Formula; Symmetry; Functional; Remark; Result; measured
KFeSe2; #15; r2SCAN+rVV10; -; "largest atomic moment 3.49 μB; magnetisation 0.00 T; lead of parallel spins over the best other order -374 meV per magnetic atom"; -
β-manganese tetraborate; -; r2SCAN+U; -; "largest atomic moment 4.23 μB; magnetisation 0.00 T; lead of parallel spins over the best other order -4 meV per magnetic atom"; -
cubic CsFeO2; -; r2SCAN+U; -; "largest atomic moment 3.64 μB; magnetisation 0.00 T; lead of parallel spins over the best other order -398.5 meV per magnetic atom"; CsFeO2 (Pbca): ordered moment = 3.9 μB (for Fe, neutron powder diffraction)
Nb3In6Si; P4bm; DFT-r2SCAN; the magnetic order is undecided; "largest atomic moment 0.81 μB; magnetisation 0.02 T; size of the spin polarisation at Fermi level 1 %; lead of parallel spins over the best other order 0.0 meV per magnetic atom"; -
MnFe5B3; #63; DFT-r2SCAN; -; "largest atomic moment 2.81 μB; magnetisation 1.98 T; size of the spin polarisation at Fermi level 32 %; lead of parallel spins over the best other order 19 meV per magnetic atom"; -
Ag2ZnRuO4; #11; DFT-r2SCAN; -; "largest atomic moment 1.50 μB; magnetisation 0.00 T"; -
Ti2ReO6; #14; r2SCAN+U; -; "largest atomic moment 1.24 μB; magnetisation 0.00 T; lead of parallel spins over the best other order -137.9 meV per magnetic atom"; -
NiNb2N4; #227; DFT-r2SCAN; -; "largest atomic moment 1.51 μB; magnetisation 0.00 T; size of the spin polarisation at Fermi level 0.00 %; lead of parallel spins over the best other order -5 meV per magnetic atom"; -
Ir2O3F; #4; DFT-r2SCAN; -; "largest atomic moment 0.16 μB; magnetisation 0.11 T; size of the spin polarisation at Fermi level 38 %; lead of parallel spins over the best other order 4 meV per magnetic atom"; -
hexagonal MnNiGe; #194; DFT-r2SCAN; -; "largest atomic moment 3.76 μB; magnetisation 0.00 T; size of the spin polarisation at Fermi level 0.00 %; lead of parallel spins over the best other order -17.4 meV per magnetic atom"; -
La2MgMnO6; #148; r2SCAN+U; -; "largest atomic moment 2.57 μB; magnetisation 0.00 T; lead of parallel spins over the best other order -4 meV per magnetic atom"; -
Mn2Pt; P4/mmm; DFT-r2SCAN; -; "largest atomic moment 3.95 μB; magnetisation 0.55 T; size of the spin polarisation at Fermi level 23 %; lead of parallel spins over the best other order -206 meV per magnetic atom"; -
GdNbSiN4; Pna21; r2SCAN+rVV10; the magnetic order is undecided; "largest atomic moment 6.86 μB; magnetisation 0.00 T; lead of parallel spins over the best other order -1 meV per magnetic atom"; -
DyFe3Co2; #191; DFT-r2SCAN; 4f moments left out; "largest atomic moment 2.82 μB; magnetisation 1.46 T; size of the spin polarisation at Fermi level 51 %; lead of parallel spins over the best other order 170 meV per magnetic atom"; -
La3TiO6; P21/c; r2SCAN+U; the magnetic order is undecided; "largest atomic moment 0.68 μB; magnetisation 0.08 T; lead of parallel spins over the best other order 0.0 meV per magnetic atom"; -
LaCr2Fe2Al8; Fmmm; DFT-r2SCAN; -; "largest atomic moment 2.96 μB; magnetisation 0.24 T; size of the spin polarisation at Fermi level 12 %; lead of parallel spins over the best other order -170 meV per magnetic atom"; -
FeSeF7; #36; r2SCAN+U; -; "largest atomic moment 4.08 μB; magnetisation 0.00 T; lead of parallel spins over the best other order -86 meV per magnetic atom"; -
FeScGeSe5; #8; r2SCAN+rVV10; -; "largest atomic moment 3.43 μB; magnetisation 0.00 T; lead of parallel spins over the best other order -315 meV per magnetic atom"; -
Ni10Re2O17; #147; r2SCAN+U; -; "largest atomic moment 1.65 μB; magnetisation 0.00 T; lead of parallel spins over the best other order -88 meV per magnetic atom"; -
Ti3Nb2Mn5; Cm; DFT-r2SCAN; -; "largest atomic moment 2.94 μB; magnetisation 0.15 T; size of the spin polarisation at Fermi level 8 %"; -
Fe2Ga2Te5; C2; r2SCAN+rVV10; -; "largest atomic moment 3.20 μB; magnetisation 0.00 T; lead of parallel spins over the best other order -179 meV per magnetic atom"; -
Mn2Zr5O12; #2; r2SCAN+U; -; "largest atomic moment 4.18 μB; magnetisation 0.00 T; lead of parallel spins over the best other order -2 meV per magnetic atom"; -
K4Mg2OsTaO6F6; #129; r2SCAN+rVV10; -; "largest atomic moment 1.14 μB; magnetisation 0.00 T; lead of parallel spins over the best other order -179 meV per magnetic atom"; -
LiY; #11; DFT-r2SCAN; the magnetic order is undecided; "largest atomic moment 0.43 μB; magnetisation 0.06 T; size of the spin polarisation at Fermi level 7 %; lead of parallel spins over the best other order 0.0 meV per magnetic atom"; -